Task: estimate the r²SCAN result for the (001) surface of TaNbIr5Zn2 (space group C2/m) (slab: large).
Answer: adsorption energy of H by r2SCAN 0.02 eV

Task: estimate the r²SCAN+rVV10 result for Cd₃BeTe₄ (space group P4̄3m, #215).
Answer: formation energy -0.5 eV per atom

Task: estimate the r²SCAN+rVV10 result for Ag₆BiO₈ (space group Fm3̄m, #225).
Answer: bulk modulus 116 GPa

Task: estimate the HSE result for ordered Hf₀.₅Zr₀.₅O₂ (space group C2/m, #12).
Answer: computed band gap 6.2 eV

Q: What does r²SCAN give for Ba₅Nb₂O₉(O₂) (space group C2/c, #15)?
A: The density is 5.97 g/cm³ and the cohesive energy is 5.99 eV/atom.

Task: estimate the r²SCAN+rVV10 result for Na₅InC₁₂(BH₄)₂ (space group P3m1, #156).
Answer: density 2.16 g/cm³, energy above competing phases 43 meV/atom, cohesive energy 4.88 eV/atom and states at Fermi level 0.17 per eV per atom

Q: What does LDA give for La₁₇ScZn₁₇GeSi₁₈ (space group Pmm2, #25)?
A: The bulk modulus is 88 GPa.

Q: What does r²SCAN give for Hf₂ZrTiWC₅ (space group P6₃mc, #186)?
A: The net magnetic moment is 0.0 μB per atom.

Q: What does RPBE give for MnCo (space group P4/mmm, #123) (remark: on (001))?
A: The potential of zero charge in RPBE is -1.34 V and the double layer's capacitance in RPBE is 19.3 μF/cm².

Q: What does r²SCAN give for the (100) surface of CaTiSiO5 (space group C2/c)?
A: The surface energy is 0.8 J/m².

Task: estimate the r²SCAN result for TaW₁₀Mo₃As (space group P4mm, #99).
Answer: density 16.47 g/cm³, energy above competing phases 43 meV/atom, cohesive energy 7.21 eV/atom and states at Fermi level 0.45 per eV per atom

Task: estimate the r²SCAN result for Tm₈Ru₃Pt₂₁ (space group Fm3̄m, #225).
Answer: density 17.97 g/cm³, energy above competing phases 66 meV/atom and states at Fermi level 0.55 per eV per atom

Task: estimate the r²SCAN result for Re10OsC3N2 (space group P-6m2).
Answer: formation energy -0.1 eV per atom

Task: estimate the r²SCAN result for PrRu2Si2 (space group P4/nmm) (remark: 4f moments left out).
Answer: net magnetic moment 0.0 μB per atom
As measured, PrRu2Si2 (I4/mmm) has a net moment of 0.54 μB/atom (by magnetisation measurements, on a single crystal).

Q: What does r²SCAN give for Nb₂Mo₃Ni₇P₁₁S₂ (space group P3m1, #156)?
A: The density is 6.10 g/cm³, the energy above competing phases is 25 meV/atom, the cohesive energy is 4.90 eV/atom and the states at Fermi level is 0.35 per eV per atom.

Q: What does r²SCAN give for FeSi (space group Pnma)?
A: The largest atomic moment is 1.88 μB, the magnetisation is 0.00 T, the size of the spin polarisation at Fermi level is 0.00 % and the lead of parallel spins over the best other order is -25 meV per magnetic atom.
In experiments on FeSi (phase not stated), the saturation moment per atom is 0.1 μB (5 K, disordered alloy, per Fe atom, magnetisation measurements).